First-principles data

According to r2SCAN+U, FeIrO4 (space group I41md) has an E_form of -1.24 eV/atom.
At the r2SCAN+rVV10, for the best-conducting or the mean polarisation level, Ag2S2Te (space group C2/m) (remark: above a zero of ε1 at 0.68 eV that is too damped to count) shows a lowest plasmon energy (best-conducting or mean polarization) of 14.16 eV.
At the Boltzmann equation in r2SCAN, with Cu's mass set to 114.8 level, chalcopyrite CuInS2 (space group I-42d) (temperature: 300, mass of: Cu, mass: 114.8) shows a wave-like tunneling fraction of the lattice thermal conductivity at 300 K from the Boltzmann transport equation in r2SCAN with the mass of one element altered of 2.21 %, a four-phonon scattering fraction for heat-carrying modes at 300 K from the Boltzmann transport equation with r2SCAN and an altered atomic mass for one element of 16.1 %, a κ-weighted median phonon MFP at 300 K with mass substitution on one element (Boltzmann transport, r2SCAN meta-GGA) of 150.7 nm, a r2SCAN phonon thermal conductivity in the a direction at 300 K from Boltzmann transport theory with one element's mass artificially altered of 4.94 W/m-K, a r2SCAN lattice thermal conductivity κ_lat in the b direction at 300 K from the Boltzmann transport equation with one element's mass altered of 4.94 W/m-K and a κ_ph ∥ c (300 K, phonon BTE, DFT-r2SCAN, modified mass for one element) of 5.26 W/m-K.
According to LDA, NbIrGe (space group Pnma) (compare: structure) has a volume V calculated within the local density approximation (LDA) of 15.08 Å³ per atom and a LDA formation energy of -0.576 eV/atom. In the lab, it shows a volume of 15.52 Å³/atom (diffraction).
At the r²SCAN level, O7Si2Y2(001) surface (space group P21/m) shows a valence band maximum below the vacuum level of 7.52 eV.
According to r2SCANh, N2O11Sr2Ti6 (space group C2/m) has a computed minimum vertical gap between the valence and conduction bands of 2.80 eV, a computed electronic band gap E_g with SOC included of 2.75 eV, a crystallographic density D_x of 4.29 g/cm³ and a decomposition energy ΔE_d (compound minus competing phases) of 37 meV atom⁻¹.
At the r2SCAN+rVV10 level, AsBrCd2 (space group I-42d) shows an E_form of -0.44 eV/atom.
At the isotropic Eliashberg theory in PBEsol level, CoIn3 (space group P42/mnm) shows a superconducting transition temperature from isotropic Eliashberg theory of 0.0 K.
According to r2SCAN+rVV10, NaTaN2 (space group Fd-3m) has a cell volume per atom of 11.3 Å³ per atom.
According to r²SCAN, NiPt2Ta (space group Pmmn) has a net transport spin polarization along the majority-spin direction of 0.00 %, a minimum plasma frequency over all directions of 2.64 eV, an ω_p (maximum over directions) of 4.67 eV, a resistivity–mean free path product of 15.1 10⁻¹⁶ Ω m², a product of bulk resistivity and mean free path along the most favourable axis of 11.0 10⁻¹⁶ Ω m² and a worst-axis ρλ product of 32.9 10⁻¹⁶ Ω m².
At the r²SCAN level, O7Sc2Zr2(021) surface (space group C2/m) shows a surface energy of 1.00 J m⁻².
At the r2SCAN+rVV10 level, C4NbTi3 (space group Cmmm) shows a computed band gap of 0.00 eV.
At the r2SCAN+rVV10 level, Cd3In2S6 (space group R3) shows a cell volume per atom of 25.7 Å³ per atom.
At the r2SCAN+rVV10 level, ordered BeGeAs1.5P0.5(110) surface (space group C2) shows a surface energy of 1.19 J m⁻².
At the Boltzmann equation in r2SCAN+rVV10, with S's mass set to 79 level, AgInS3Zn (space group Cm) (temperature: 300, mass of: S, mass: 79.0) shows a directionally averaged κ_L at 300 K from the r2SCAN phonon BTE with one element's mass altered of 1.73 W/m-K, a phonon thermal conductivity κ_ph in the highest-κ direction at 300 K, from the Boltzmann equation with r2SCAN and a modified mass for one element of 2.19 W/m-K, a κ_lat along the lowest-conductivity axis (T = 300 K, BTE, r²SCAN, mass of one atomic species changed) of 1.37 W/m-K, a ratio of κ_ph along the most conductive direction to that along the least conductive at 300 K with one element assigned a different mass (Boltzmann transport, r²SCAN meta-GGA) of 1.61, an isotopically pure average lattice thermal conductivity at 300 K (r2SCAN, BTE, one element's mass changed) of 1.74 W/m-K and a mean phonon Γ/ω at 300 K (r2SCAN BTE, atomic mass of one species altered) of 3.79 %.
At the r2SCAN+rVV10 level, BiSn3Te4 (space group R-3m) shows a cell volume per atom of 31.8 Å³ per atom.
According to r²SCAN, Rh3Sr2Zn (space group R-3m) has an E_form of -0.36 eV/atom.
At the r²SCAN level, Mg2Zn3SeS4 (space group Cmc21) shows a static k value of 7.7.
At the r²SCAN level, the (010) surface of CaTi2SnO6 (space group Amm2) shows a surface energy of 0.99 J m⁻².
At the r²SCAN level, L21 Co2GaMn shows a mean imaginary relative permittivity ε″ due to interband transitions in the 800–2500 nm range of 26.6, a mean absorption cross section per unit volume of a small sphere in water at wavelengths from 700 to 1350 nm of 5.857 μm² per μm³ and a mean absorption cross section per unit volume of a small sphere in water at wavelengths from 400 to 700 nm of 8.1 μm² per μm³.
According to r2SCAN+rVV10, AsI7 (space group P-421m) has a cell volume per atom of 48.8 Å³ per atom.
At the r²SCAN level, CuNi9Ta2 (space group P4/mmm) shows an E_form of -0.21 eV/atom.
According to optB86b-vdW, IrLa5Se4 (space group I4/mmm) has a crystallographic density D_x of 7.21 g/cm³, a decomposition energy ΔE_d (compound minus competing phases) of 17 meV atom⁻¹ and an electronic density of states at the Fermi level N(E_F) of 0.68 per eV per atom.
At the r2SCAN with the coupling to phonons level, CSZr2 MAX phase (space group P63/mmc) shows a r2SCAN Sommerfeld coefficient of 1.81 mJ/(mol K²).
At the r²SCAN level, La2Rh2Sn (space group C2/c) shows a width of the energy window where the principal components of Re ε differ in sign of 0.00 eV, a chroma √(a*² + b*²) of 1, a L* value of 76, an a* value of 1, a b* of 0.0 and a smallest principal plasma frequency ħω_p of 2.37 eV.
According to r²SCAN, orthorhombic GeSr2 has an incompressibility of 30 GPa.
According to r²SCAN, δ-AuSn(10-11) surface has a surface energy of 0.65 J m⁻².
According to Boltzmann equation in PET-MAD, on a structure that the potential relaxed and DFT didn't, Sc2CuSe (space group Cmcm) (temperature: 300) (remark: without scattering by electrons; metallic, and in good metals electrons carry most of the heat; the lattice part leaves out scattering by electrons, so may be too high) has a direction-averaged lattice thermal conductivity at 300 K from the phonon BTE with a machine-learning interatomic potential of 7.15 W/m-K, a κ_L along the highest-κ_L direction (BTE, MLIP, 300 K) of 9.37 W/m-K, a lattice contribution to the thermal conductivity at 300 K, minimized over direction (Boltzmann equation, ML interatomic potential) of 4.06 W/m-K, a highest-to-lowest directional ratio of lattice thermal conductivity κ_l at 300 K obtained by solving the BTE with a machine learning potential (MLP) of 2.31, a κ_L,avg (300 K, isotopically pure, BTE, MLIP) of 7.33 W/m-K and a κ_L along a at 300 K (MLIP, BTE) of 8.02 W/m-K.
According to PBEsol, BaCu2Ge (space group Pmmn) has a resistivity of a square wire of width 8 nm at 300 K of 41.0 μΩ·cm.
According to r²SCAN, O8RbV3(001) surface (space group P21/m) has a surface energy of 0.20 J m⁻².
According to Boltzmann equation in r2SCAN, kesterite Cu2GeS4Zn has a ratio of largest to smallest principal lattice thermal conductivity at 300 K from the phonon Boltzmann equation at the r²SCAN level of 1.02, a r2SCAN BTE phonon thermal conductivity κ_ph in the direction of poorest heat conduction at 300 K of 8.15 W/m-K, a mean relative phonon linewidth at 300 K (r2SCAN) of 2.9 % and an average κ_L at 300 K (BTE, r2SCAN) of 8.24 W/m-K.
At the strained cells' levels (r2SCAN, without spin-orbit coupling) level, Pd3Se8Ta2 (space group Pbam) shows a deformation potential constant E_1 for electrons of 0.8 eV.